DFT results

| formula | space group | case | method | remark | result | observed |
|---|---|---|---|---|---|---|
| Sr2In2O5 | C2/m | - | SevenNet-0 (machine-learned potential) | - | average volume per atom 15.3 Å3/atom | Sr2In2O5 (Ima2): volume = 15.46 Å³/atom (diffraction) |
| Zr2VN3 | Immm, No. 71 | - | PBEsol | - | DOS within ~0.2 eV of EF 0.499 states/eV per atom; spin polarisation near the Fermi level 23.86 %; maximum local spin moment 1.106 Bohr magnetons | - |
| stannite Cu2CdSiTe4 | I-42m, No. 121 | Ta dopant on a Cd site, 20% Ta doping | DSH | doubtful | calculated largest spacing between adjacent energy levels near the Fermi level 0.514 eV; calculated electronic gap between occupied and empty levels 0.514 eV | - |
| YPd2Ga | Pnma | (110) surface, 7.6 Å film | WC | doubtful: it includes the strain energy of another functional's geometry | surface energy σ 1.44 J/m² | - |
| Cd3Zn5S5Se3 | P1, No. 1 | - | HSE06 | - | lattice parameter a 27.27 Å; b 3.998 Å; lattice parameter c 7.004 Å | - |
| Bi2Sn3As6 | Cm, No. 8 | vanadium dopant on a Sn site (site 3 of 3), substitution level 1/9 | r2SCAN | doubtful: this method may have relaxed the cell to another structure than the given one | substitutional energy 0.07 eV | - |
| Fr2WBr6 | - | (111) film, about 12 Å thick (on the ordered crystal's own axes), with I for the outermost Br | BEEF-vdW | - | DOS within ~0.2 eV of EF 1.296 states/eV per atom | - |
| SnSi4 | I-4m2, No. 119 | neutral Si on the Sn site, supercell size: 30 atoms | PBEsol | - | calculated electronic gap between occupied and empty levels 0.119 eV | - |